Calculated properties

compound, symmetry, case, experimental value, theory, remark, result
V3In, P4/mmm, -, -, DFT (PBEsol), -, density of states within about 0.2 eV of the Fermi level 0.659 states/eV per atom; mean Fermi velocity 2.725 10⁵ m/s; shear modulus (Hill average) 76.10 GPa; Young's modulus (Hill average) 196.3 GPa; elastic constant C11 265.7 GPa; elastic constant C12 101.1 GPa
n-decane (C10H22), -, at 1.5 gigapascals, "C10H22 (P-1) at ambient pressure: volume = 7.93 Å³/atom (150 K, diffraction)", HSE06+D3, -, volume 6.7 Å³ per atom
LiSeAsS, Cm, +1% (100) biaxial strain, -, HSE06+BSE, -, median energy of the optical transitions 1.661 eV
Zr2FeAl3, P63/mmc, -, -, SOGGA11, not the ground state; doubtful, net moment 0.09 μB per atom
Sr5N2Se2, C2/m, -, -, PET-OMat-S (machine-learned potential), -, volume 27.0 Å³ per atom
FeCoB2, Amm2, -, -, SevenNet-0 (machine-learned potential), -, shear modulus (Hill average) 92.91 GPa; Young's modulus (Hill average) 250.6 GPa; Poisson's ratio (Hill average) 0.348; longitudinal speed of sound in a polycrystal 7.444 km/s; transverse speed of sound in a polycrystal 3.591 km/s; elastic Debye temperature 604.4 K
MnFe3B4, C2/c, -, -, DFT (PBEsol), -, energy of formation -0.49 eV per atom
Pt6GeSi2, Fmmm, -, -, DFT (LDA), -, density of states within about 0.2 eV of the Fermi level 0.264 states/eV per atom
ordered Ba0.5Sr0.5Ca2PBi, P4mm, "P4mm configuration, 0% heteroatomic pairs", -, hybrid DFT (HSE06), -, volume 36.9 Å³ per atom
VPt3, P63/mmc, ferromagnetic, "VPt3 (phase not stated): ordered moment = 1 μB (for V, 1.7 K, atomically ordered)", TASK, -, density of states within about 0.2 eV of the Fermi level 1.054 states/eV per atom; spin polarisation near the Fermi level 55.22 %; largest spin moment on one atom 1.764 μB
Sb7O5F11, C2, at 2.5 gigapascals, -, evGW0@r²SCAN, -, calculated band gap 5.66 eV
PICl6, P-421m, at 4 gigapascals, -, HSE06+D3, -, calculated band gap 3.67 eV
Fe7Al, Fm-3m, -, -, PBEsol+SOC, doubtful: the result may owe much to the strain of another method's geometry, net moment 1.89 μB per atom
YAgCuSn, F-43m, using the YAgCuPb cell parameters, -, hybrid DFT (HSE06), -, density of states within about 0.2 eV of the Fermi level 0.261 states/eV per atom
Zn4STe3, P-43m, -, -, DFT (r2SCAN), -, volume 26.1 Å³ per atom
In2AlPAs2, Pm, +1% strain applied along the [001] axis, -, DFT (r2SCAN), -, volume 25.7 Å³ per atom
CrAu3, I4/mmm, -, -, PET-OMat-S (machine-learned potential), -, energy of formation 0.03 eV per atom
Mn3FePd4, P2/m, +0.5% biaxial strain in the (001) plane, -, PET-OMat-S (machine-learned potential), -, volume 14.9 Å³ per atom
SiCl3, R-3, -, -, rev-vdW-DF2, -, calculated smallest direct gap 5.012 eV
Ag3Cu3Pt, Cmcm, -, -, optPBE-vdW, -, volume 15.2 Å³ per atom
Y2W, I4/mmm, at 2 gigapascals, -, HSE03, without LO-TO splitting, top optical phonon 184 cm⁻¹
Lu5BiSe4, Immm, -, -, DFT (PBEsol), -, density of states within about 0.2 eV of the Fermi level 0.422 states/eV per atom
La3Rh4Sn4, Immm, using the La3Rh4Ge4 cell parameters, -, DFT (r2SCAN), -, mean distance to the nearest neighbour 2.668 Å; mean distance from the Sn site to its first shell of neighbours 2.498 Å
Y2Hf3NbRh6, I4mm, -, -, AM05, -, calculated band gap 0.00 eV
LaCu3O4, Pm-3n, -, -, MACE-MPA-0 (machine-learned potential), -, shear modulus (Hill average) 53.02 GPa; Young's modulus (Hill average) 142.5 GPa; elastic constant C11 243.1 GPa; elastic constant C12 107.2 GPa; elastic constant C44 44.87 GPa; Poisson's ratio (Hill average) 0.344
WPt2Co, Cmcm, using the WRh2Co cell parameters, -, hybrid DFT (HSE06), -, net moment 0.59 μB per atom
ordered CoCl0.5I2.5, Amm2, -, -, DFT (LDA), -, calculated smallest direct gap 0.313 eV
NaHF2, R-3m, -, -, SevenNet-0 (machine-learned potential), -, shear modulus (Hill average) 10.81 GPa; Young's modulus (Hill average) 29.28 GPa; elastic constant C11 43.54 GPa; elastic constant C12 18.12 GPa; elastic constant C13 27.14 GPa; elastic constant C33 94.42 GPa
Y2PdMn3In4, P-4m2, -, -, DFT (r2SCAN), doubtful: two programs disagree under PBEsol, density 6.792 g/cm³
Ag2BiTlSe4, C2/m, -, -, rMS-RPBEl, doubtful: it includes the strain energy of another functional's geometry, energy of formation -0.10 eV per atom
FePtNi14, Amm2, -1.5% (100) biaxial strain, -, hybrid DFT (HSE06), -, net moment 0.93 μB per atom
Ni3Si4, C2/m, -, -, SevenNet-l3i5 (machine-learned potential), -, volume 12.6 Å³ per atom